First-principles data

LDA predicts that a 2D sheet of Pt₂SSe₅Ta (#8) (2 layers) (remark: doubtful) has a work function of 4.65 eV.
HSE06 predicts that the (1 1 0) surface plane of Cu₂NbZn₃ (#123) (6.0 Å film) has a work function of 4.38 eV.
HSE06 predicts that the (110) surface of Au8Ga2Sb (C2/m) (7.5 Å film) (remark: doubtful: the cells may differ in a second way, such as a distortion that only some of them made, so their differences needn't come from the stated change) has a work function of 4.68 eV.
rev-vdW-DF2 gives the (001) surface of PtSbSe (P213) (12.7 Å film) a work function of 4.83 eV.
HISS gives the (1 1 0) surface plane of Pd₅Pt₄Zn₄ (#87) (20.5 Å film) a work function of 4.94 eV.
PBEsol predicts that the (101) surface of Nb4Mo (I4/m) (8.8 Å film) has a work function of 3.69 eV.
r2SCAN+rVV10 predicts that the (1 0 1) surface plane of Al₅Ni₃Pt₂ (#123) (11.6 Å film) has a work function of 4.41 eV.
HSE06 gives the (112̄0) surface plane of CuNiTa (#187) (10.3 Å film) (remark: doubtful) a work function of 4.67 eV.
r²SCAN predicts that the (112̄0) surface plane of F₆InZn (#148) (7.9 Å film) has a work function of 10.24 eV.
HSE06 predicts that the (1 0 0) surface plane of MoNb₂ (#139) (8.0 Å film) has a work function of 3.62 eV.
r²SCAN predicts that the (112̄0) surface plane of CuInSn (#166) (6.7 Å film) has a work function of 4.33 eV.
PBEsol predicts that the (112̄0) surface plane of Ag₅Al (#164) (8.7 Å film) has a work function of 4.36 eV.
PBEsol gives the (0 0 1) surface plane of NbSbZr (#139) (7.4 Å film) a work function of 3.28 eV.
LDA predicts that the (110) surface of Y5Cu4Ga (P4/mmm) (4.9 Å film) has a work function of 3.43 eV.
r²SCAN gives the (001) surface of Ta2Cr (I4/mmm) (4.8 Å film) (remark: doubtful) a work function of 3.72 eV.
r²SCAN predicts that the (100) surface of Ca3Hf2TaN6 (C2/m) (6.9 Å film) has a work function of 1.63 eV.
HSE06 gives the (1 1 0) surface plane of AlCuPdZn (#216) (10.6 Å film) a work function of 4.77 eV.
r2SCAN+D3(BJ) gives the (100) surface of Sc4CS3 (I4/mmm) (10.1 Å film) a work function of 2.80 eV.
PBEsol gives the (101̄0) surface plane of CrGeTa (#189) (5.8 Å film) a work function of 4.50 eV.
HSE06 gives the (10-10) surface of LaRuIn (P-62m) (19.3 Å film) a work function of 2.57 eV.
LDA gives a (0001)-oriented slab of CoRh₂ (about 13 Å thick ({111} on the underlying cubic axes), with Ru for the outermost Rh) a work function of 5.58 eV.
r²SCAN predicts that a (112̄0)-oriented slab of AlCV₂ (about 7 Å thick (on the ordered crystal's own axes), with In for the outermost Al) has a work function of 3.75 eV.
HSE06 predicts that the (1 1 0) surface plane of AlCe₂Ru₂ (#64) (10.1 Å film) has a work function of 3.15 eV.
PBEsol gives the (101̄0) surface plane of BaCaF₂ (#166) (11.3 Å film) a work function of 2.45 eV.
r²SCAN gives the (010) surface of Co6Ga5Ge (Cmmm) (12.1 Å film) (remark: doubtful) a work function of 4.74 eV.
PBEsol gives the (110) surface of HfPtNiIn (F-43m) (11.3 Å film) a work function of 4.32 eV.
LDA predicts that the (101̄0) surface plane of Al₃Au₂Hf₃Ir (#189) (17.3 Å film) has a work function of 3.58 eV.
HSE06+D3(BJ) gives a sheet of Mo4ReS8Se2 (Cm) (1 layer) a work function of 4.07 eV.
r2SCAN+SOC gives the (0 0 1) surface plane of CY₂ (#227) (7.7 Å film) a work function of 2.77 eV. Experimentally, CY2 (R-3m) has a work function of 2.9 eV (polycrystal, photoelectron spectroscopy).
r2SCAN+D3(BJ) predicts that the (100) surface of ScPd6Ga2 (C2/m) (7.6 Å film) has a work function of 4.76 eV.
AM05 predicts that the (1 0 0) surface plane of Ni₃Pt₄Sn (#139) (9.7 Å film) has a work function of 4.91 eV.
r²SCAN predicts that the (1 0 0) surface plane of C₄HfZr₅ (#12) (6.9 Å film) has a work function of 3.14 eV.